Relaxed structures from a DFT study of Au on Be's site in BeO (P63mc)

They can include metastable forms and reference structures, such as a clean host or a free molecule. Learned potentials proposed many of the starting structures, and made any amorphous part.

A periodic cell (AuBe51O52, charge +1), relaxed in r2SCAN with forces of up to 0.13 eV/Å left:
104
Lattice="6.7271 6.991 0 -2.6908 9.3213 0 4.0363 2.3303 8.741" pbc="T T T"
Be 1.407 3.983 0.014
Be 5.31 6.117 0.015
Be -1.294 8.438 0.017
Be 3.919 8.553 0.018
Be 0.121 10.853 0.016
Be 5.332 10.991 0.02
Be 1.331 13.161 0.002
O 0.002 6.207 1.65
O 1.352 3.891 1.657
O 4.031 3.872 1.689
O 2.696 6.226 1.652
O 5.372 6.209 1.658
O -1.347 8.531 1.656
O 1.334 8.547 1.65
O 4.025 8.551 1.657
O 0.008 10.868 1.658
O 2.703 10.874 1.653
O 5.377 10.89 1.659
O 4.03 13.215 1.652
O 6.726 8.547 1.768
Be 2.665 3.087 2.164
Be 1.347 5.453 2.186
Be 4.025 5.458 2.162
Be 5.332 7.748 2.215
Be 0.005 7.757 2.19
Be 2.676 7.777 2.189
Be -1.303 10.061 2.214
Be 1.359 10.089 2.187
Be 4.041 10.099 2.193
Be 6.721 10.157 2.215
Be 2.718 12.412 2.158
Be 5.383 12.444 2.19
Be 4.034 14.759 2.19
O 2.688 3.104 3.846
O 1.347 5.441 3.826
O 4.035 5.435 3.845
O 0 7.765 3.833
O 2.688 7.77 3.831
O 5.376 7.765 3.84
O 8.075 7.761 3.84
O 1.346 10.095 3.828
O 4.039 10.096 3.834
O 6.726 10.106 3.84
O 2.691 12.426 3.844
O 5.382 12.431 3.832
O 4.036 14.758 3.83
Be 4.036 3.88 4.008
Be 1.331 3.902 4.367
Be 2.672 6.228 4.362
Be 5.401 6.218 4.368
Be 1.34 8.542 4.368
Be 4.03 8.544 4.375
Be 6.728 8.548 4.374
Be 0.003 10.853 4.367
Be 2.69 10.851 4.362
Be 5.372 10.881 4.374
Be 4.053 13.214 4.363
Be 6.728 13.208 4.368
Be 5.384 15.524 4.373
O 2.677 6.235 5.994
O 5.403 6.225 5.999
O 4.038 8.533 6.017
O 9.407 8.523 5.997
O 1.333 8.553 6.012
O 6.737 8.554 6.015
O 2.687 10.85 5.994
O 5.367 10.88 6.016
O 8.051 10.889 5.997
O 4.057 13.208 5.997
O 6.739 13.21 6.013
O 5.378 15.521 6.016
O 4.035 3.885 6.507
Be 1.336 10.097 6.549
Be 8.078 12.438 6.549
Be 4.036 5.607 6.555
Be 8.056 7.736 6.559
Be 2.671 7.798 6.554
Be 5.4 7.79 6.557
Be 9.269 10.016 6.556
Be 4.043 10.072 6.557
Be 6.697 10.107 6.556
Be 2.829 12.343 6.553
Be 5.414 12.43 6.555
Be 4.04 14.75 6.553
Be 6.726 14.758 6.554
O 3.093 12.188 8.149
O 6.714 5.404 8.21
O 4.038 5.91 8.151
O 8.027 7.676 8.213
O 5.435 7.826 8.201
O 2.636 7.85 8.202
O 9.007 9.865 8.151
O 4.061 10.024 8.2
O 6.651 10.117 8.2
O 5.479 12.431 8.204
O 8.107 12.433 8.2
O 6.725 14.758 8.214
O 8.052 17.117 8.202
Au 4.036 3.888 8.535
Be 4.05 8.522 8.737
Be 6.737 8.574 8.735
Be 5.353 10.872 8.738
Be 6.77 13.209 8.739
Be 8.046 15.57 8.739

A periodic cell (AuBe51O52, charge +3), relaxed in r2SCAN with forces of up to 0.32 eV/Å left:
104
Lattice="6.7271 6.991 0 -2.6908 9.3213 0 4.0363 2.3303 8.741" pbc="T T T"
Be -0.004 6.193 0.017
Be 2.666 6.225 0.016
Be 1.319 8.552 0.014
Be 2.739 10.901 0.006
Be 1.361 13.189 0.018
Be 4.024 13.23 0.008
Be 1.453 3.932 0.059
Be 5.28 6.119 0.051
Be -1.274 8.433 0.057
Be 3.833 8.589 0.06
Be 0.216 10.899 0.06
Be 5.293 10.952 0.053
O 0.002 6.213 1.648
O 4.042 13.225 1.641
O 1.352 3.875 1.659
O 4.035 3.883 1.692
O 2.68 6.219 1.652
O 5.361 6.216 1.653
O -1.338 8.542 1.653
O 6.73 8.501 1.722
O 1.334 8.554 1.655
O 4.006 8.554 1.668
O 0.027 10.877 1.669
O 2.708 10.885 1.654
O 5.38 10.879 1.654
Be 2.673 3.088 2.186
Be 1.337 5.452 2.197
Be 4.012 5.462 2.171
Be 5.301 7.742 2.232
Be 0.014 7.759 2.209
Be 2.659 7.774 2.208
Be -1.271 10.057 2.235
Be 1.374 10.092 2.209
Be 4.033 10.103 2.212
Be 6.718 10.155 2.215
Be 2.731 12.418 2.16
Be 5.388 12.446 2.198
Be 4.038 14.764 2.2
O 1.344 5.442 3.825
O 4.032 5.434 3.846
O 0.004 7.772 3.841
O 2.682 7.766 3.842
O 5.372 7.763 3.838
O 8.078 7.769 3.841
O 1.352 10.1 3.843
O 4.035 10.098 3.839
O 6.721 10.093 3.824
O 2.698 12.433 3.842
O 5.389 12.432 3.826
O 4.039 14.767 3.826
O 2.692 3.109 3.853
Be 4.042 3.88 3.97
Be 1.319 3.905 4.35
Be 4.068 13.222 4.344
Be 2.666 6.224 4.359
Be 5.401 6.212 4.358
Be 1.343 8.547 4.377
Be 4.023 8.547 4.372
Be 6.722 8.544 4.371
Be 0.008 10.858 4.363
Be 2.695 10.859 4.357
Be 5.37 10.884 4.366
Be 6.73 13.214 4.368
Be 5.39 15.528 4.371
O 2.687 6.215 6.009
O 5.394 6.203 6.006
O 4.036 8.535 6.018
O 6.718 8.546 6.018
O 9.394 8.533 6.009
O 1.344 8.568 6.036
O 2.698 10.865 6.005
O 5.365 10.886 6.013
O 8.024 10.893 5.984
O 4.081 13.224 5.983
O 6.746 13.225 6.016
O 5.381 15.535 6.018
O 4.036 3.821 6.461
Be 4.037 5.55 6.469
Be 8.042 7.743 6.537
Be 2.68 7.79 6.538
Be 5.38 7.773 6.527
Be 9.229 10.027 6.478
Be 1.339 10.115 6.531
Be 4.048 10.075 6.531
Be 6.673 10.1 6.539
Be 2.88 12.354 6.473
Be 5.435 12.436 6.542
Be 8.063 12.441 6.539
Be 4.06 14.757 6.54
Be 6.732 14.772 6.55
O 6.747 5.427 8.218
O 4.047 5.69 8.181
O 8.016 7.734 8.208
O 2.672 7.798 8.204
O 5.361 7.754 8.194
O 8.98 9.992 8.166
O 4.041 10.062 8.194
O 6.621 10.079 8.2
O 3.125 12.318 8.163
O 5.498 12.434 8.207
O 8.095 12.43 8.206
O 6.74 14.787 8.219
O 8.055 17.197 8.211
Au 4.033 3.726 8.484

A periodic cell (AuBe51O52, charge -1), relaxed in r2SCAN with forces of up to 0.24 eV/Å left:
104
Lattice="6.7271 6.991 0 -2.6908 9.3213 0 4.0363 2.3303 8.741" pbc="T T T"
Au 0.023 1.557 0.103
O -0.002 6.211 1.647
O 2.694 6.219 1.65
O 1.34 8.546 1.648
O 2.708 10.875 1.648
O 4.025 13.218 1.647
O 1.338 3.885 1.655
O 4.027 3.867 1.65
O 5.367 6.216 1.658
O -1.34 8.548 1.653
O 4.035 8.543 1.652
O 0.003 10.862 1.656
O 5.389 10.886 1.653
Be 2.676 3.096 2.184
Be 1.345 5.44 2.173
Be 4.029 5.427 2.179
Be 0 7.765 2.179
Be 2.688 7.772 2.176
O 6.719 8.543 2.17
Be 1.353 10.096 2.175
Be 4.054 10.093 2.182
Be 2.689 12.428 2.181
Be 5.378 12.437 2.178
Be 4.034 14.775 2.176
Be 5.348 7.754 2.278
Be -1.324 10.08 2.279
Be 6.722 10.129 2.281
O 2.684 3.1 3.837
O 1.345 5.449 3.815
O 4.029 5.424 3.829
O 0.003 7.757 3.831
O 2.68 7.776 3.824
O 1.357 10.092 3.816
O 4.046 10.094 3.832
O 2.688 12.427 3.827
O 5.378 12.437 3.824
O 4.039 14.768 3.82
O 5.323 7.74 3.919
O 8.121 7.731 3.918
O 6.719 10.161 3.922
Be 2.681 6.224 4.345
Be 2.695 10.861 4.348
Be 4.042 13.217 4.345
Be 1.343 3.908 4.379
Be 4.029 3.878 4.377
Be 5.379 6.203 4.378
Be 1.34 8.543 4.363
Be 4.017 8.541 4.397
Be 6.725 8.547 4.354
Be 0.017 10.86 4.38
Be 5.369 10.894 4.398
Be 6.728 13.203 4.362
Be 5.391 15.519 4.392
O 4.036 3.884 6.024
O 2.662 6.237 5.966
O 5.416 6.217 5.99
O 1.335 8.545 6.009
O 4.027 8.539 6.034
O 9.426 8.517 5.993
O 6.734 8.555 6.026
O 2.687 10.838 5.969
O 5.36 10.885 6.035
O 8.056 10.905 5.992
O 4.068 13.22 5.965
O 6.732 13.21 6.009
O 5.385 15.516 6.028
Be 2.638 3.077 6.519
Be 4.034 5.505 6.505
Be 1.343 10.1 6.541
Be 2.75 12.394 6.492
Be 8.079 12.435 6.543
Be 4.036 14.747 6.547
Be 2.677 7.775 6.559
Be 5.393 7.771 6.556
Be 8.069 7.756 6.554
Be 4.029 10.089 6.566
Be 6.72 10.108 6.557
Be 5.392 12.435 6.559
Be 6.728 14.756 6.556
O 4.028 5.873 8.03
O 9.054 9.887 8.045
O 3.07 12.204 8.016
O 6.715 5.408 8.196
O 8.034 7.688 8.206
O 2.636 7.844 8.206
O 5.426 7.818 8.205
O 4.057 10.034 8.207
O 6.661 10.111 8.205
O 5.47 12.435 8.207
O 8.099 12.434 8.194
O 6.727 14.758 8.207
O 8.059 17.113 8.193
Be 5.386 6.263 8.718
Be 4.045 8.53 8.729
Be 9.36 8.513 8.723
Be 6.735 8.56 8.729
Be 2.73 10.842 8.719
Be 5.364 10.872 8.73
Be 8.026 10.856 8.717
Be 4.088 13.17 8.722
Be 6.766 13.206 8.734
Be 9.413 13.273 8.72
Be 5.36 15.5 8.734
Be 8.049 15.572 8.734

A periodic cell (AuBe51O52, charge -3), relaxed in r2SCAN with forces of up to 0.24 eV/Å left:
104
Lattice="6.7271 6.991 0 -2.6908 9.3213 0 4.0363 2.3303 8.741" pbc="T T T"
Be -0.04 10.845 0
Be 2.727 10.867 0.007
Be 4.008 13.243 0.011
Au 0.062 1.611 0.127
O 5.367 10.91 1.65
O 1.372 3.911 1.658
O 4.033 3.86 1.66
O 0 6.2 1.662
O 2.703 6.224 1.669
O 5.365 6.204 1.67
O -1.334 8.522 1.662
O 1.338 8.537 1.661
O 4.025 8.545 1.669
O 0.033 10.859 1.679
O 2.715 10.873 1.664
O 4.021 13.219 1.664
Be 6.729 9.959 1.853
Be 2.668 3.087 2.193
Be 1.343 5.425 2.18
Be 4.031 5.423 2.186
Be -0.003 7.755 2.186
Be 2.692 7.775 2.185
Be -1.369 10.103 2.217
Be 1.357 10.088 2.183
Be 4.073 10.09 2.195
Be 2.691 12.422 2.188
Be 5.386 12.42 2.191
Be 4.035 14.778 2.184
Be 5.371 7.768 2.268
O 6.707 8.539 2.554
O 2.687 3.086 3.843
O 1.345 5.448 3.817
O 4.014 5.396 3.831
O 0.01 7.731 3.841
O 2.657 7.772 3.83
O 1.38 10.078 3.822
O 4.052 10.083 3.846
O 2.689 12.416 3.831
O 5.371 12.442 3.835
O 4.039 14.764 3.821
O 5.52 16.991 3.949
O 5.22 7.678 3.961
O 6.716 10.222 4.062
Be 6.723 8.587 4.16
Be 2.669 6.218 4.342
Be 2.707 10.842 4.349
Be 4.045 13.217 4.345
Be 1.324 3.899 4.391
Be 4.019 3.861 4.38
Be 5.367 6.19 4.385
Be 1.334 8.531 4.372
Be 4.002 8.524 4.423
Be 0.028 10.839 4.386
Be 5.388 10.886 4.419
Be 6.729 13.184 4.372
Be 5.405 15.511 4.403
O 2.643 6.238 5.942
O 4.044 3.872 6.012
O 5.44 6.193 5.978
O 1.327 8.535 6.019
O 2.681 10.814 5.956
O 8.078 10.914 6.018
O 4.069 13.219 5.954
O 6.723 13.196 6.021
O 5.397 15.498 6.042
O 6.75 17.831 5.999
O 4.02 8.532 6.062
O 6.742 8.535 6.055
O 5.334 10.891 6.078
Be 2.646 3.075 6.531
Be 4.038 5.508 6.49
Be 6.725 10.088 6.54
Be 2.751 12.38 6.488
Be 8.082 12.428 6.547
Be 4.043 14.738 6.548
Be 2.684 7.76 6.59
Be 5.413 7.759 6.572
Be 8.063 7.758 6.553
Be 1.342 10.092 6.552
Be 4.024 10.084 6.6
Be 5.373 12.427 6.596
Be 6.727 14.743 6.572
O 4.012 6.05 7.908
O 9.037 9.853 8.023
O 3.128 12.131 7.951
O 6.734 5.408 8.185
O 8.047 7.678 8.222
O 5.454 7.829 8.228
O 2.608 7.864 8.227
O 4.065 10.008 8.235
O 6.674 10.118 8.218
O 5.47 12.44 8.233
O 8.09 12.443 8.19
O 6.725 14.752 8.223
O 8.056 17.103 8.202
Be 5.358 6.191 8.709
Be 4.054 8.505 8.736
Be 9.377 8.528 8.734
Be 6.747 8.564 8.732
Be 2.721 10.85 8.728
Be 5.371 10.869 8.734
Be 8.075 10.861 8.727
Be 9.428 13.239 8.712
Be 5.356 15.497 8.74

A periodic cell (AuBe51O52, charge -2, atomic moments summing to 0.7 μB), relaxed in r2SCAN with forces of up to 0.15 eV/Å left:
104
Lattice="6.7271 6.991 0 -2.6908 9.3213 0 4.0363 2.3303 8.741" pbc="T T T"
Au 0.018 1.548 0.105
O 4.025 3.863 1.646
O -0.001 6.202 1.647
O 2.696 6.221 1.647
O 1.333 8.542 1.647
O 2.71 10.875 1.647
O 4.021 13.219 1.645
O 1.347 3.896 1.656
O 5.357 6.202 1.656
O -1.336 8.529 1.654
O 4.017 8.544 1.653
O 0.017 10.859 1.657
O 5.379 10.896 1.656
Be 2.672 3.089 2.177
Be 1.348 5.439 2.168
Be 4.026 5.424 2.174
Be -0.004 7.757 2.173
Be 2.683 7.774 2.173
Be 5.352 7.758 2.247
Be -1.335 10.083 2.24
Be 1.355 10.093 2.169
Be 4.056 10.091 2.179
Be 6.722 10.121 2.248
Be 2.687 12.426 2.175
Be 5.374 12.435 2.174
Be 4.029 14.778 2.17
O 6.718 8.545 2.373
O 2.68 3.095 3.829
O 4.018 5.411 3.822
O 1.348 5.457 3.81
O 0.005 7.745 3.828
O 2.667 7.775 3.822
O 1.368 10.085 3.809
O 4.048 10.092 3.831
O 2.687 12.424 3.819
O 5.369 12.449 3.82
O 4.033 14.77 3.813
O 5.266 7.709 3.925
O 8.172 7.696 3.92
O 6.715 10.226 3.928
Be 6.724 8.547 4.189
Be 2.679 6.224 4.342
Be 2.698 10.856 4.342
Be 4.037 13.223 4.339
Be 1.34 3.916 4.378
Be 4.022 3.871 4.369
Be 5.366 6.198 4.375
Be 1.336 8.539 4.36
Be 4.007 8.535 4.4
Be 0.024 10.85 4.374
Be 5.367 10.905 4.4
Be 6.726 13.2 4.36
Be 5.396 15.513 4.39
O 4.036 3.881 6
O 2.658 6.236 5.957
O 5.419 6.208 5.982
O 1.33 8.539 6.005
O 4.019 8.537 6.038
O 6.736 8.554 6
O 2.681 10.83 5.954
O 5.349 10.89 6.038
O 8.057 10.914 5.986
O 4.064 13.224 5.952
O 6.727 13.207 6.006
O 5.387 15.509 6.026
O 6.743 17.835 5.983
Be 2.641 3.078 6.518
Be 4.036 5.495 6.509
Be 5.404 7.772 6.541
Be 8.063 7.763 6.537
Be 1.34 10.097 6.538
Be 6.72 10.098 6.54
Be 2.742 12.393 6.493
Be 8.078 12.435 6.54
Be 4.035 14.745 6.543
Be 2.677 7.768 6.567
Be 4.021 10.09 6.574
Be 5.38 12.436 6.569
Be 6.724 14.752 6.558
O 4.026 5.924 7.997
O 8.998 9.859 8.008
O 3.122 12.17 7.976
O 6.722 5.409 8.187
O 8.031 7.68 8.199
O 2.628 7.842 8.208
O 5.433 7.818 8.199
O 4.054 10.019 8.21
O 6.65 10.114 8.198
O 5.476 12.441 8.212
O 8.093 12.438 8.187
O 6.725 14.757 8.207
O 8.054 17.1 8.185
Be 5.377 6.237 8.713
Be 4.046 8.519 8.722
Be 9.371 8.53 8.716
Be 6.736 8.561 8.716
Be 2.711 10.861 8.717
Be 5.356 10.872 8.722
Be 8.039 10.859 8.713
Be 4.055 13.173 8.72
Be 6.766 13.204 8.732
Be 9.423 13.246 8.722
Be 5.356 15.501 8.726
Be 8.049 15.57 8.731

A periodic cell (AuBe51O52, atomic moments summing to 0.9 μB), relaxed in r2SCAN with forces of up to 0.13 eV/Å left:
104
Lattice="6.7271 6.991 0 -2.6908 9.3213 0 4.0363 2.3303 8.741" pbc="T T T"
Be 5.312 6.145 0
Be 2.732 10.882 0.002
Be 1.328 13.164 0.003
Be 4.008 13.238 0.002
O 0 6.208 1.65
O -1.345 8.541 1.65
O 1.336 8.546 1.649
O 1.348 3.886 1.657
O 4.029 3.871 1.661
O 2.698 6.22 1.657
O 5.366 6.213 1.658
O 4.031 8.547 1.65
O 0.004 10.868 1.657
O 2.704 10.879 1.657
O 5.385 10.886 1.652
O 4.024 13.215 1.657
O 6.726 8.545 1.936
Be 2.687 3.1 2.192
Be 1.348 5.446 2.181
Be 4.027 5.426 2.193
Be 5.336 7.748 2.241
Be 0.002 7.76 2.183
Be 2.682 7.773 2.183
Be -1.307 10.07 2.241
Be 1.356 10.093 2.18
Be 4.046 10.098 2.186
Be 6.725 10.148 2.243
Be 2.687 12.429 2.192
Be 5.378 12.439 2.183
Be 4.031 14.767 2.182
O 1.345 5.444 3.822
O 0 7.763 3.83
O 2.686 7.774 3.828
O 1.349 10.092 3.821
O 4.043 10.094 3.831
O 2.685 12.429 3.85
O 5.382 12.431 3.827
O 4.039 14.763 3.824
O 2.691 3.106 3.853
O 4.034 5.426 3.851
O 5.361 7.759 3.871
O 8.089 7.751 3.87
O 6.723 10.122 3.872
Be 1.34 3.901 4.37
Be 4.034 3.88 4.381
Be 2.68 6.225 4.354
Be 5.39 6.21 4.37
Be 1.34 8.543 4.365
Be 4.026 8.544 4.384
Be 6.728 8.548 4.38
Be 0.009 10.861 4.369
Be 2.692 10.859 4.353
Be 5.37 10.886 4.384
Be 4.046 13.213 4.353
Be 6.727 13.206 4.365
Be 5.385 15.522 4.381
O 2.669 6.239 5.983
O 5.412 6.225 5.995
O 1.335 8.548 6.01
O 4.035 8.534 6.025
O 9.414 8.517 5.994
O 6.736 8.555 6.024
O 2.689 10.84 5.984
O 5.364 10.882 6.024
O 8.048 10.898 5.995
O 4.064 13.213 5.984
O 6.733 13.21 6.01
O 5.382 15.522 6.02
O 4.036 3.884 6.109
Be 4.036 5.547 6.514
Be 9.325 10.047 6.518
Be 1.339 10.096 6.545
Be 2.784 12.37 6.51
Be 8.076 12.44 6.545
Be 4.041 14.749 6.549
Be 8.064 7.746 6.559
Be 2.674 7.787 6.559
Be 5.397 7.78 6.561
Be 4.036 10.079 6.562
Be 6.708 10.109 6.56
Be 5.403 12.433 6.559
Be 6.727 14.757 6.555
O 4.036 5.891 8.088
O 9.03 9.876 8.092
O 3.078 12.198 8.084
O 6.716 5.407 8.2
O 8.031 7.68 8.209
O 2.636 7.847 8.207
O 5.434 7.822 8.208
O 4.058 10.027 8.205
O 6.655 10.115 8.205
O 5.475 12.435 8.209
O 8.102 12.436 8.196
O 6.726 14.758 8.209
O 8.052 17.111 8.198
Au 4.037 3.888 8.638
Be 5.422 6.289 8.739
Be 4.048 8.523 8.735
Be 6.74 8.567 8.738
Be 2.735 10.799 8.736
Be 5.356 10.874 8.735
Be 7.986 10.873 8.736
Be 4.126 13.181 8.74
Be 9.389 13.3 8.739

A periodic cell (AuBe51O52, charge +2, atomic moments summing to 0.9 μB), relaxed in r2SCAN with forces of up to 0.23 eV/Å left:
104
Lattice="6.7271 6.991 0 -2.6908 9.3213 0 4.0363 2.3303 8.741" pbc="T T T"
Be 1.427 3.959 0.032
Be 5.282 6.119 0.028
Be 0.008 6.202 0.004
Be 2.668 6.233 0
Be -1.27 8.441 0.035
Be 1.321 8.548 0.006
Be 3.852 8.583 0.043
Be 0.188 10.892 0.042
Be 2.738 10.897 0
Be 5.316 10.972 0.034
Be 1.343 13.186 0
O 0.002 6.21 1.649
O 2.685 6.222 1.65
O 5.364 6.214 1.649
O 4.038 13.22 1.644
O 1.349 3.878 1.653
O 4.034 3.88 1.685
O -1.34 8.541 1.651
O 1.334 8.553 1.655
O 4.013 8.554 1.665
O 0.019 10.875 1.665
O 2.708 10.883 1.653
O 5.381 10.88 1.653
O 6.726 8.505 1.751
Be 2.669 3.089 2.17
Be 1.341 5.451 2.19
Be 4.016 5.462 2.161
Be 5.311 7.74 2.234
Be 0.011 7.758 2.2
Be 2.665 7.774 2.201
Be -1.283 10.057 2.235
Be 1.37 10.093 2.2
Be 4.037 10.102 2.205
Be 6.719 10.15 2.213
Be 2.726 12.417 2.155
Be 5.388 12.444 2.193
Be 4.037 14.762 2.192
O 2.692 3.109 3.845
O 1.345 5.439 3.825
O 4.033 5.428 3.841
O 0.001 7.769 3.837
O 2.684 7.766 3.838
O 5.372 7.76 3.844
O 8.08 7.765 3.845
O 1.35 10.1 3.838
O 4.036 10.098 3.838
O 6.723 10.097 3.828
O 2.692 12.432 3.84
O 5.384 12.431 3.828
O 4.038 14.764 3.825
Be 4.039 3.878 3.976
Be 1.324 3.902 4.358
Be 2.67 6.223 4.361
Be 5.399 6.212 4.366
Be 1.341 8.545 4.373
Be 4.026 8.544 4.375
Be 6.725 8.545 4.375
Be 0.007 10.857 4.37
Be 2.693 10.857 4.362
Be 5.372 10.882 4.37
Be 4.061 13.22 4.352
Be 6.729 13.211 4.366
Be 5.387 15.527 4.374
O 2.688 6.22 6.002
O 5.394 6.208 6.004
O 4.036 8.533 6.018
O 6.724 8.549 6.019
O 9.398 8.531 6.011
O 1.34 8.561 6.024
O 2.697 10.861 6.007
O 5.366 10.885 6.014
O 8.036 10.891 5.991
O 4.072 13.215 5.989
O 6.746 13.219 6.014
O 5.38 15.527 6.018
O 4.035 3.833 6.488
Be 4.037 5.565 6.515
Be 8.045 7.737 6.546
Be 2.676 7.794 6.547
Be 5.388 7.78 6.543
Be 9.24 10.022 6.509
Be 1.339 10.106 6.543
Be 4.049 10.071 6.545
Be 6.681 10.103 6.548
Be 2.866 12.35 6.507
Be 5.432 12.434 6.548
Be 8.07 12.441 6.545
Be 4.051 14.754 6.545
Be 6.731 14.767 6.552
O 6.73 5.418 8.216
O 4.043 5.785 8.16
O 8.018 7.713 8.209
O 2.663 7.821 8.205
O 5.392 7.786 8.199
O 8.974 9.951 8.165
O 4.053 10.051 8.199
O 6.632 10.099 8.2
O 3.126 12.279 8.165
O 5.492 12.436 8.207
O 8.102 12.435 8.208
O 6.734 14.78 8.218
O 8.056 17.162 8.211
Au 4.029 3.741 8.514
Be 8.061 15.57 8.74

A periodic cell (AuBe51O52, atomic moments summing to 0.9 μB), relaxed in r2SCAN with forces of up to 0.29 eV/Å left:
104
Lattice="6.7271 6.991 0 -2.6908 9.3213 0 4.0363 2.3303 8.741" pbc="T T T"
Be 2.711 6.204 -0.001
Be 2.75 10.855 0.005
Be 5.388 10.914 0.001
Be 1.348 13.152 0
Au 0.199 1.433 0.148
O -1.341 8.548 1.638
O 1.348 8.526 1.645
O -0.012 10.843 1.644
O 1.345 3.867 1.663
O 4.031 3.85 1.654
O 0.006 6.198 1.651
O 2.703 6.194 1.658
O 5.373 6.206 1.661
O 4.03 8.522 1.66
O 2.708 10.861 1.657
O 5.391 10.882 1.66
O 4.038 13.206 1.651
O 6.64 8.584 2.102
Be 2.686 3.082 2.193
Be 1.355 5.429 2.19
Be 4.037 5.405 2.192
Be 2.686 7.749 2.187
Be 0.011 7.75 2.182
Be 1.357 10.073 2.175
Be 4.056 10.078 2.186
Be 2.696 12.415 2.184
Be 5.385 12.431 2.188
Be 4.034 14.759 2.181
Be 5.304 7.731 2.303
Be -1.319 10.066 2.299
Be 6.712 10.165 2.304
O 2.696 3.082 3.844
O 1.359 5.425 3.832
O 4.039 5.407 3.842
O 0.004 7.746 3.83
O 2.688 7.752 3.834
O 1.352 10.071 3.812
O 4.057 10.071 3.829
O 2.698 12.405 3.832
O 5.392 12.418 3.829
O 4.05 14.752 3.821
O 5.338 7.724 3.924
O 8.099 7.735 3.903
O 6.731 10.136 3.924
Be 2.702 10.831 4.333
Be 4.057 13.201 4.337
Be 1.359 3.885 4.397
Be 4.04 3.86 4.375
Be 2.694 6.202 4.367
Be 5.389 6.18 4.387
Be 1.346 8.522 4.366
Be 4.021 8.524 4.404
Be 6.721 8.536 4.394
Be 0.022 10.849 4.383
Be 5.376 10.875 4.401
Be 6.742 13.187 4.365
Be 5.394 15.504 4.393
O 4.055 3.855 6.044
O 2.694 6.21 6
O 5.419 6.192 6.008
O 1.349 8.521 6.013
O 4.04 8.519 6.038
O 6.742 8.526 6.037
O 2.697 10.808 5.952
O 5.377 10.866 6.035
O 8.073 10.876 6.019
O 4.093 13.204 5.954
O 6.752 13.187 6.012
O 5.4 15.501 6.029
O 6.744 17.821 6.005
Be 2.778 12.365 6.418
Be 2.659 3.056 6.528
Be 4.055 5.463 6.523
Be 1.357 10.071 6.539
Be 4.053 14.73 6.543
Be 5.399 7.748 6.563
Be 8.082 7.732 6.56
Be 2.693 7.755 6.565
Be 4.047 10.066 6.554
Be 6.73 10.082 6.56
Be 5.416 12.414 6.551
Be 8.097 12.415 6.557
Be 6.745 14.733 6.559
O 3.089 12.186 7.955
O 4.057 5.742 8.106
O 9.14 9.899 8.103
O 6.737 5.385 8.2
O 8.052 7.678 8.211
O 2.672 7.796 8.216
O 5.433 7.78 8.213
O 4.082 10.011 8.204
O 6.7 10.08 8.208
O 5.49 12.406 8.207
O 8.122 12.407 8.211
O 6.745 14.734 8.212
O 8.081 17.085 8.2
Be 5.419 6.251 8.735
Be 4.065 8.502 8.738
Be 9.368 8.471 8.735
Be 2.763 10.777 8.698
Be 5.395 10.843 8.732
Be 8.033 10.843 8.739
Be 4.155 13.157 8.703
Be 8.07 15.536 8.739

A periodic cell (AuBe51O52, charge -3), relaxed in r2SCAN with forces of up to 0.26 eV/Å left:
104
Lattice="6.7271 6.991 0 -2.6908 9.3213 0 4.0363 2.3303 8.741" pbc="T T T"
Be 2.734 10.876 0.003
Au 0.08 1.546 0.164
O 1.368 3.908 1.667
O 4.032 3.869 1.651
O 0.006 6.196 1.659
O 2.701 6.226 1.657
O 5.357 6.199 1.661
O -1.327 8.499 1.658
O 1.335 8.541 1.655
O 4.013 8.549 1.657
O 0.053 10.871 1.667
O 2.719 10.878 1.659
O 5.374 10.904 1.655
O 4.022 13.22 1.653
Be -1.415 10.132 2.064
Be 2.68 3.087 2.187
Be 1.353 5.438 2.178
Be 4.032 5.428 2.181
Be -0.004 7.759 2.183
Be 2.686 7.779 2.18
Be 5.376 7.775 2.22
Be 1.355 10.092 2.177
Be 4.065 10.092 2.187
Be 6.726 10.075 2.173
Be 2.69 12.429 2.179
Be 5.38 12.433 2.18
Be 4.034 14.785 2.176
O 6.688 8.553 2.557
O 2.684 3.097 3.838
O 4.01 5.401 3.828
O 1.355 5.468 3.818
O 0.008 7.739 3.838
O 2.655 7.78 3.827
O 1.378 10.083 3.813
O 4.055 10.093 3.836
O 2.688 12.426 3.822
O 5.366 12.462 3.823
O 4.031 14.775 3.816
O 8.199 7.685 3.949
O 5.211 7.679 3.966
O 6.72 10.277 3.962
Be 6.728 8.548 4.159
Be 2.679 6.231 4.346
Be 2.702 10.85 4.337
Be 4.041 13.234 4.337
Be 1.338 3.925 4.384
Be 4.019 3.868 4.375
Be 5.359 6.196 4.384
Be 1.33 8.541 4.365
Be 4 8.532 4.415
Be 0.019 10.841 4.371
Be 5.377 10.913 4.408
Be 6.728 13.199 4.368
Be 5.401 15.528 4.387
O 2.677 10.819 5.937
O 4.07 13.238 5.937
O 4.041 3.88 6.006
O 2.655 6.241 5.955
O 5.425 6.202 5.991
O 1.328 8.54 6.013
O 6.735 8.558 6.02
O 8.064 10.921 5.996
O 6.726 13.208 6.015
O 5.39 15.511 6.037
O 6.751 17.842 5.99
O 4.014 8.542 6.057
O 5.342 10.897 6.054
Be 2.645 3.082 6.525
Be 4.037 5.498 6.51
Be 8.066 7.772 6.538
Be 1.342 10.101 6.539
Be 6.72 10.1 6.544
Be 2.754 12.388 6.478
Be 8.078 12.437 6.546
Be 4.04 14.748 6.545
Be 2.679 7.769 6.578
Be 5.406 7.771 6.551
Be 4.016 10.1 6.597
Be 5.367 12.438 6.591
Be 6.723 14.754 6.564
O 3.206 12.12 7.901
O 4.011 5.945 7.973
O 9.005 9.877 8.005
O 6.732 5.417 8.185
O 8.041 7.688 8.208
O 2.621 7.846 8.217
O 5.439 7.81 8.212
O 4.063 9.999 8.229
O 6.655 10.115 8.206
O 5.496 12.447 8.227
O 8.097 12.442 8.191
O 6.73 14.76 8.214
O 8.057 17.101 8.184
Be 5.362 6.2 8.721
Be 4.052 8.51 8.734
Be 6.738 8.56 8.721
Be 9.389 8.556 8.721
Be 2.702 10.891 8.72
Be 5.358 10.876 8.728
Be 8.048 10.863 8.719
Be 4.003 13.18 8.73
Be 9.427 13.243 8.724
Be 5.36 15.507 8.73
Be 8.051 15.577 8.739
